We ran r2SCAN on orthorhombic NbInBa4O8 [#65] and found that its electronic contribution to the dielectric constant from r2SCAN is 4.20.
We ran PBE on tetragonal Li2CN2 [#139] and found that its enthalpy of formation is -0.68 eV atom⁻¹.
When RbMoF4 [Cmc21] is calculated with HSE06, the calculated direct band gap is 4.23 eV.
We ran r2SCAN on LiB3 [P4/mbm] and found that its calculated E_gap is 0.00 eV.
When monoclinic Ba2ZrO5 [#8] is calculated with HSE06, the atomic volume is 16.9 Å^3/atom.
When Y2SeS2 [Fddd] is calculated with r2SCAN, the magnetic moment per atom is 0.00 μB per atom.
We ran r2SCAN on hexagonal GaBO3 [#182] and found that its atomic volume is 8.7 Å^3/atom. As measured, GaBO3 (R-3c) has a volume of 8.53 Å³/atom (100 K, diffraction).
We ran r2SCAN on tetragonal Pt2Gd [#141] (remark: the magnetic order is undecided) and found that its magnetic moment per atom is 0.00 μB per atom. As measured, Pt2Gd (Fd-3m) has a net moment of 2.33 μB/atom (roughly, by magnetic measurements).
We ran r2SCAN+rVV10 on triclinic MoCoCl5 [#2] and found that its enthalpy of formation is -1.12 eV atom⁻¹.
We ran r2SCAN+rVV10 on tetragonal GaInTe5 [#82] and found that its atomic volume is 33.0 Å^3/atom.
We ran r2SCAN on CsTlSn2Te6 [P31] and found that its enthalpy of formation is -0.41 eV atom⁻¹.
When orthorhombic Ga3Rh6Si [#31] is calculated with r2SCAN, the calculated E_gap is 0.00 eV.